- V2O5 (space group P-1): PET-MAD-S 1.6+D3(BJ) (machine-learned potential) volume 12.9 Å³ per atom [lab value: V2O5 (Pmmn): volume = 12.65 Å³/atom (diffraction)]
- rhombohedral GeTe: PET-OMAD-S (machine-learned potential) volume 26.1 Å³ per atom [lab value: GeTe (Fm-3m): volume = 26.81 Å³/atom (diffraction)]
- Hf2SrBaO6 (space group P4/mmm, no. 123): SevenNet-0 (machine-learned potential) volume 14.5 Å³ per atom
- GeSiCSn (space group Pmm2): MACE-MPA-0 (machine-learned potential) volume 18.1 Å³ per atom
- Mo2RuSi6 (space group P-3m1, no. 164): MACE-MPA-0 (machine-learned potential) volume 14.9 Å³ per atom
- AlGaCdSe4 (space group I-4, no. 82): SevenNet-0 (machine-learned potential) volume 26.9 Å³ per atom
- SiGe (space group Ama2, no. 40), uniaxial strain ε = +2% along [010]: PBE volume 22.7 Å³ per atom
- L21 AlRu2Nb: PBE volume 14.8 Å³ per atom [lab value: volume = 14.43 Å³/atom (diffraction)]